PET-OMAD-S (machine-learned potential) gives ordered Zn₀.₂Cd₀.₈Se [I4̄] an average volume per atom of 27 Å³/atom.
r2SCAN+rVV10 gives Cr3WSb8 [P422] a DOS within ~0.4 eV of EF of 0.505 states/eV per atom, a degree of spin polarisation around EF of 24.20 % and a maximum site-projected spin moment of 3.811 μ_B.
HSE06 predicts that KSbF₆ [Fm3̄m] has an average volume per atom of 24 Å³/atom.
GGA-PBEsol predicts that Au₂AgSn [I4̄m2] has an average volume per atom of 18 Å³/atom.
r²SCAN gives ScInCdSe3 [Cmcm] a Poisson's ratio (Voigt–Reuss–Hill average) of 0.254, a longitudinal sound speed in the polycrystalline material of 2.805 km s⁻¹, an aggregate shear-wave velocity VS of 1.611 km s⁻¹ and a ΘD (elastic) of 178.8 K.
PET-OMAD-S (machine-learned potential) gives MoMn2Si [Fm-3m] a Hill-averaged shear modulus GH of 110.4 GPa, an E_VRH of 290.9 GPa, a single-crystal elastic constant C11 of 409.6 GPa, a single-crystal elastic constant C12 of 192.5 GPa, a single-crystal elastic constant C44 of 111.7 GPa and a Poisson's ratio (Voigt–Reuss–Hill average) of 0.317.
SCAN+rVV10 predicts that CdSiN2 [I-42d] (at 8 GPa) has an average volume per atom of 11 Å³/atom.
EAM (force field) gives CuPdAu7 [P312] an average volume per atom of 16 Å³/atom.
GGA-PBEsol gives CuAu-ordered CuAlS₂ (at 6 GPa) (remark: without LO-TO splitting) a maximum zone-center phonon frequency (no LO-TO splitting) of 479 1/cm. In the lab, CuAlS2 (I-42d) at ambient pressure shows a highest zone-centre phonon of 446 cm⁻¹ (single crystal, 300 K, Raman scattering).
PET-OMAD-S (machine-learned potential) predicts that Hf₂WAl₃ [R3̄m] (-1.5% axial strain in the [0001] direction) (remark: without LO-TO splitting) has a maximum zone-center phonon frequency (no LO-TO splitting) of 481 1/cm.
PET-OMat-S (machine-learned potential) gives BeAg₂TiS₄ [I4̄2m] (-1% axial strain in the [100] direction) an elastic strain energy of 0.227 meV/atom and a stress along the uniaxial loading direction (positive for tension) of -0.360 GPa.
GGA-PBEsol predicts that ordered In₀.₅Al₀.₅P [P3m1] (biaxial ε∥ = -1.5%, (0001) plane) has an elastic strain energy of 5.332 meV/atom and a mean in-plane stress (negative in compression) of -2.526 GPa.
LDA gives AgBiSBr2 [Cmcm] an electron effective mass of 0.30 m_e.
HSE06 predicts that Ag₃Cd₂BiO₆ [C2/m] (biaxial ε∥ = -2%, (010) plane) has an elastic strain energy of 8.758 meV/atom and a mean in-plane stress (negative in compression) of -4.505 GPa.
MACE-MPA-0 (machine-learned potential) gives TlAgS [P6̄m2] a Hill-averaged shear modulus GH of 7.64 GPa, an E_VRH of 21.48 GPa, a single-crystal elastic constant C11 of 64.28 GPa, a single-crystal elastic constant C12 of 56.58 GPa, a single-crystal elastic constant C13 of 23.13 GPa and a single-crystal elastic constant C33 of 40.05 GPa.
PBEsol+D3(BJ) predicts that Ag₂Cu₂BiSb [P4̄m2] has a computed VBM–CBM gap of 0.0 eV.
GGA-PBEsol gives HfO₂ [Pca2₁] (-0.5% axial strain in the [100] direction) an average volume per atom of 11 Å³/atom. Experimentally, unstrained HfO2 (P21/c) has a volume of 11.53 Å³/atom (diffraction).
r²SCAN gives Ta₅Ru [C2/m] a DOS within ~0.2 eV of EF of 0.667 states/eV per atom.
PET-OMat-S (machine-learned potential) predicts that LuNiF₆ [R3̄] (with the lattice vectors of LuRhF₆) (remark: without LO-TO splitting) has a maximum zone-center phonon frequency (no LO-TO splitting) of 645 1/cm.
r²SCAN predicts that EuOCl [R3̄m] has a total magnetic moment per atom of 2.0 μB/atom.
BLYP predicts that PdTl₂Cl₆ [Fm3̄m] has a Hill-averaged shear modulus GH of 5.03 GPa, an E_VRH of 13.42 GPa, a single-crystal elastic constant C11 of 19.14 GPa, a single-crystal elastic constant C12 of 10.78 GPa and a single-crystal elastic constant C44 of 5.69 GPa.
LDA gives Au₂In₂SeS₃ [Cm] a computed minimum direct band gap of 1.911 eV.
r²SCAN predicts that Ti₄Si₂CN [P3̄m1] has a cell parameter a of 3.011 Å, a lattice constant c of 12.79 Å, a density ρ of 4.526 g/cm^3 and an average nearest-neighbor distance ⟨dNN⟩ of 2.239 Å.
LDA gives HfTiCN [P2/m] a DOS within ~0.2 eV of EF of 0.301 states/eV per atom.